{"compound": "Hf5ZrC4", "space_group": "C2/m, No. 12", "system": "interstitial bromine (Br_i)", "method": "r²SCAN", "binding energy Eb of one inserted Br atom [eV]": -0.47, "volume change on inserting one Br atom [Å³]": 17.4, "ΔM_tot of the cell on adding one Br atom [μ_B]": 0.71}
{"compound": "Ta2MnAl3", "space_group": "R-3m, No. 166", "method": "r²SCAN", "rigidity modulus [GPa]": 125, "Young's modulus [GPa]": 299}
{"compound": "Ca2AlTaO6", "space_group": "P21/c", "system": "ion: Mn2+, site: Ca", "method": "r²SCAN+U, scaled to measurement", "Mn²⁺ luminescence energy from r2SCAN+U [eV]": 2.026}
{"compound": "HfSe3", "space_group": "P21/m", "method": "r²SCAN+rVV10", "sliding energy barrier [meV/Å²]": 2.73}
{"compound": "Hf2In3C4", "space_group": "P6_3/mmc, No. 194", "method": "r²SCAN", "average volume per atom [Å^3/atom]": 14.9}
{"compound": "ScNbSb", "space_group": "I4/mmm, No. 139", "method": "r²SCAN", "average volume per atom [Å^3/atom]": 21.2}
{"compound": "keatite silicon dioxide", "expt.": "SiO2 (P42/mnm): optical gap = 8.75 eV (single crystal, 290 K, optical absorption threshold)", "method": "evGW0 from r²SCAN", "lowest direct quasiparticle bandgap at the evGW₀ level [eV]": 10.00}
{"compound": "GdPdZn", "space_group": "P-62m, No. 189", "system": "(10-10) surface plane", "method": "r²SCAN", "E_surf [J/m2]": 1.25}
{"compound": "SrSn3Se4", "space_group": "Cmmm, No. 65", "method": "HSE", "calculated minimum direct band gap [eV]": 0.08, "calculated band gap in the presence of spin-orbit coupling [eV]": 0.00}
{"compound": "Sc6O", "space_group": "P-31m, No. 162", "method": "GGA-PBEsol", "magnetization M [μB per atom]": 0.00}
{"compound": "AlGeTe", "space_group": "R-3m, No. 166", "method": "vdW-DF-cx", "ρ [g/cc]": 4.50, "energy relative to the most stable decomposition products [meV atom⁻¹]": -28}
{"compound": "MnP-type PdSn", "system": "(111) surface plane", "method": "r²SCAN", "WF [eV]": 4.50}
{"compound": "Ba2Cd3Bi4", "space_group": "Cmce", "method": "r²SCAN+rVV10", "rigidity modulus [GPa]": 19, "Young's modulus [GPa]": 50}
{"compound": "BaPd2Zn2", "space_group": "I4/mmm, No. 139", "method": "r²SCAN", "average volume per atom [Å^3/atom]": 21.2}
{"compound": "thortveitite (Sc2Si2O7)", "space_group": "C2/m", "method": "r²SCAN (on a learned potential's structures, which DFT didn't relax again where its forces were small, with any size correction from that potential's own relaxations)", "Em (Cu_i, lowest-barrier path) [eV]": 0.616}
{"compound": "Sc4Al2O", "space_group": "I4/mmm", "system": "(001) surface", "method": "r²SCAN+rVV10", "E_surf [J/m2]": 0.94}
{"compound": "NiPdAl2", "space_group": "P4/mmm", "system": "(001) surface, no spin", "method": "r²SCAN", "E_surf [J/m2]": 1.95}
{"compound": "RbInTe2", "space_group": "I4/mcm, No. 140", "system": "(110) surface plane", "method": "r²SCAN+rVV10", "remark": "about 2.2 eV more on a face of like energy", "E_vac − E_CBM (semilocal DFT) [eV]": 1.90, "semi-local DFT ionization potential (IP) [eV]": 3.31}
{"compound": "EuRh3B", "space_group": "Pm-3m", "method": "r²SCAN+rVV10", "rigidity modulus [GPa]": 76, "Young's modulus [GPa]": 200}
{"compound": "beta-As2Te3", "space_group": "R-3m", "method": "optB86b-vdW", "layer exfoliation energy [meV/Å²]": 27.2}
{"compound": "ThCr2Si2-type SrPd2Sb2", "space_group": "I4/mmm, No. 139", "expt.": "band gap = 0 eV (ThCr2Si2 type, a metal, no gap)", "method": "HSE06 with spin-orbit coupling", "calculated E_gap [eV]": 0.00}
{"compound": "CuBSeS", "space_group": "Cc", "method": "HSE", "calculated minimum direct band gap [eV]": 2.37, "calculated band gap in the presence of spin-orbit coupling [eV]": 2.36, "ρ [g/cc]": 4.96, "energy relative to the most stable decomposition products [meV atom⁻¹]": 8}
{"compound": "βII-lithium manganese orthosilicate", "method": "PBEsol with ACBN0's U's", "mean ACBN0 U_p of the most electronegative anion [eV]": 8.4}
{"compound": "NiIr3O6", "space_group": "P2/m", "method": "r²SCAN", "E_f [eV per atom]": -0.80}